1. tetragonal Ni₄MnC₂P (space group No. 140): DFT-PBE maximum local spin moment 2.500 μB
2. Gd3Pt5Pd2As4 (space group C2/m): PBE+U maximum local spin moment 6.900 μB
3. ramsdellite MnO₂ (space group No. 62): DFT-r2SCAN maximum local spin moment 2.778 μB [lab value: MnO2 (rutile, P42/mnm): ordered moment 2.34 μB (for Mn, neutron scattering)]
4. tetragonal BiCrO₃ (space group No. 99): DFT (LDA) (remark: not the ground state) maximum local spin moment 2.436 μB [lab value: BiCrO3 (monoclinic distorted perovskite, C2/c): ordered moment 2.55 μB (powder, for Cr, neutron diffraction)]
5. cubic La₂FeAlO₆ (space group No. 225), at 5 GPa: vdW-DF2 maximum local spin moment 3.901 μB
6. K2Sb2Co2O7 (space group C2/m): PBE+U maximum local spin moment 2.940 μB
7. trigonal FeNiO₂ (space group No. 156), -3.6% biaxial strain in the (0001) plane, other dimensions held: DFT-PBE maximum local spin moment 3.562 μB, avg. in-plane stress (+ = tension) -15.46 GPa
8. trigonal Mn₂Sb₂O₅ (space group No. 164): rev-vdW-DF2 maximum local spin moment 4.394 μB
9. H2PbNi2As2O10 (space group C2/m), on the lattice of H2PbRu2As2O10: DFT-PBE maximum local spin moment 0.788 μB
10. tetragonal Lu₂ScTiO₆ (space group No. 87): HSE06+D3(BJ)-ATM maximum local spin moment 0.540 μB
11. monoclinic H₄CoO₂BrCl (space group No. 8), spins alternating (010) planes: AM05 maximum local spin moment 2.410 μB
12. TiVO4 (space group I-4m2), started as F222: DFT-HSE06 maximum local spin moment 0.893 μB
13. tetragonal Sr₃NiO₄F (space group No. 140): PBE+U maximum local spin moment 2.030 μB
14. orthorhombic Mg₂Ag₃VO₆ (space group No. 70): PBE+U maximum local spin moment 0.000 μB
15. cubic K₂MnF₆: DFT-HSE06 maximum local spin moment 2.890 μB
16. tetragonal EuTiO₃ (space group No. 140), +2.4% biaxial strain in the (001) plane, other dimensions held: DFT (LDA) maximum local spin moment 6.489 μB, ΔE vs. the undeformed cell 17.31 meV per atom, avg. in-plane stress (+ = tension) 9.701 GPa